{"formula": "SrZr2Ga2O", "sg": "Pmmn", "xc": "r²SCAN", "E_f [eV per atom]": -1.40}
{"formula": "Pt5GeSb", "sg": "P4/mmm", "xc": "r²SCAN", "E_f [eV per atom]": -0.28}
{"formula": "Zn2VN3", "sg": "Cmc21", "xc": "r²SCAN", "E_f [eV per atom]": -0.59}
{"formula": "LiV6O7", "sg": "R-3", "xc": "HSE", "E_f [eV per atom]": -2.50}
{"formula": "TiSnWO7", "sg": "P21/c", "xc": "r²SCAN+rVV10", "E_f [eV per atom]": -2.48}
{"formula": "NiPd", "sg": "Fd-3m", "xc": "r²SCAN", "E_f [eV per atom]": 0.02}
{"formula": "BaRuGeO", "sg": "P4/nmm", "xc": "r²SCAN+rVV10", "E_f [eV per atom]": -1.49}
{"formula": "PbSn(PO4)2", "sg": "P21/c", "xc": "r²SCAN+rVV10", "E_f [eV per atom]": -2.23}
{"formula": "NaLiRh5CuAu4In20", "sg": "Cm", "xc": "r²SCAN", "E_f [eV per atom]": -0.31}
{"formula": "CaInGaO4", "sg": "P4122", "xc": "r²SCAN", "E_f [eV per atom]": -2.28}
{"formula": "Pd4CuAg", "sg": "P-3m1", "xc": "r²SCAN-L", "E_f [eV per atom]": -0.04}
{"formula": "BaAuC8", "sg": "C2/m", "xc": "r²SCAN+rVV10", "E_f [eV per atom]": -0.12}
{"formula": "Mn3Co20B6", "sg": "Fm-3m", "xc": "r²SCAN", "E_f [eV per atom]": -0.13}
{"formula": "NaAlO2", "sg": "P41212", "xc": "r²SCAN", "E_f [eV per atom]": -2.83, "experiment": "NaAlO2 (Pna21): formation enthalpy = -1130 kJ/mol (298 K, thermochemical tables)"}
{"formula": "Tl4Sr8PdNb10WO40", "sg": "P4/m", "xc": "r²SCANh", "E_f [eV per atom]": -2.78}
{"formula": "Sc7Zr11HgB34Bi", "sg": "P3m1", "xc": "GGA-PBEsol", "E_f [eV per atom]": -0.98}
{"formula": "CuMg2GaTe4", "sg": "I-42m", "xc": "r²SCAN+rVV10", "E_f [eV per atom]": -0.63}
{"formula": "Tl2TiO5", "sg": "C2/c", "xc": "r²SCAN+rVV10", "E_f [eV per atom]": -1.72}
{"formula": "NaZr2N3", "sg": "I4/mmm", "xc": "r²SCAN", "E_f [eV per atom]": -1.51}
{"formula": "Nb3Cu2Bi2", "sg": "I4/mmm", "xc": "r²SCAN", "E_f [eV per atom]": 0.08}
{"formula": "Ag2SnF8", "sg": "C2/m", "xc": "r²SCAN", "E_f [eV per atom]": -1.91}
{"formula": "Cu2CdSiS4", "sg": "C2/m", "xc": "r²SCAN+rVV10", "E_f [eV per atom]": -0.54}
{"formula": "Cs2Li2ZrS4", "sg": "P42/mcm", "xc": "r²SCAN", "E_f [eV per atom]": -1.64}
{"formula": "AgTa2Se4", "sg": "Pmc21", "xc": "r²SCAN", "E_f [eV per atom]": -0.76}
{"formula": "CsNi4As2", "sg": "Cmmm", "xc": "r²SCAN", "E_f [eV per atom]": -0.28}
{"formula": "Ba7SrPb6Ti2O24", "sg": "R3", "xc": "HSE", "E_f [eV per atom]": -2.05}
{"formula": "Mg2Cu3Ga", "sg": "P4132", "xc": "r²SCAN", "E_f [eV per atom]": -0.23}
{"formula": "NiAs-type palladium antimonide", "xc": "r²SCAN", "E_f [eV per atom]": -0.43}
{"formula": "orthorhombic lanthanum gallate", "sg": "Pnma", "xc": "r²SCAN", "E_f [eV per atom]": -2.96}
{"formula": "Ti2Ru4AlSi", "sg": "P4/mmm", "xc": "r²SCAN", "E_f [eV per atom]": -0.91}
{"formula": "Ti2CrCo3Sb3", "sg": "Imm2", "xc": "GGA-PBEsol", "E_f [eV per atom]": -0.44}
{"formula": "LaY2In3O9", "sg": "Pnma", "xc": "HSE", "E_f [eV per atom]": -2.60}